Calculated properties

alpha-PbO, [100] axis strained uniaxially by +1%
functional: rVV10
mean atomic volume: 20.8 Å³/atom
experiment: unstrained PbO (P4/nmm): volume = 19.64 Å³/atom (2 K, diffraction)

Sn4Cu3Au (No. 164), [11-20] axis strained uniaxially by -1%
functional: DFT (PBEsol)
mean atomic volume: 19.3 Å³/atom

rock-salt PbS
functional: r2SCAN+SOC
mean atomic volume: 26.5 Å³/atom
experiment: volume = 25.91 Å³/atom (150 K, diffraction)

Ag7Pb3 (C2/m), at 10 GPa
functional: HSE06 hybrid DFT
mean atomic volume: 18.8 Å³/atom

CSe2 (Pa-3), at 1.5 GPa
functional: rVV10
mean atomic volume: 26.0 Å³/atom

Sn (No. 63), +1.5% biaxial strain parallel to (001)
functional: DFT (PBEsol)
mean atomic volume: 38.4 Å³/atom
experiment: unstrained Sn (I41/amd): volume = 27.05 Å³/atom (diffraction)

Au6InSb (Pmm2), -1.5% uniaxial strain along [100]
functional: DFT (PBEsol)
mean atomic volume: 18.3 Å³/atom

C4H7BrINTe2 (No. 9), pressure: 6 GPa
functional: PET-OMat-S (machine-learned potential)
mean atomic volume: 13.0 Å³/atom

BiMgRbCl6 (No. 149), pressure: 4.5 GPa
functional: PBEsol+D3(BJ)
mean atomic volume: 25.5 Å³/atom

C20H12N4S4 (No. 15), pressure: 3 GPa
functional: DFT-LDA
mean atomic volume: 9.0 Å³/atom
experiment: C20H12N4S4 (C2/c) at ambient pressure: volume = 11.37 Å³/atom (293 K, diffraction)

Ni5Rh7 (No. 25)
functional: DFT (PBEsol)
mean atomic volume: 12.4 Å³/atom

HfSc2Ba3O9 (No. 164), +0.5% biaxial strain parallel to (0001)
functional: SevenNet-0 (machine-learned potential)
mean atomic volume: 15.0 Å³/atom

AlGa3P2SbAs (No. 1), pressure: 1 GPa
functional: PET-MAD-S 1.6+D3(BJ) (machine-learned potential)
mean atomic volume: 22.3 Å³/atom

GaMn7 (No. 139)
functional: DFT (PBEsol)
mean atomic volume: 10.9 Å³/atom

IrNi (Pm-3m)
functional: r2SCAN meta-GGA
mean atomic volume: 12.3 Å³/atom

AlCo5 (No. 189), pressure: 8 GPa
functional: PET-OMat-S (machine-learned potential)
mean atomic volume: 10.7 Å³/atom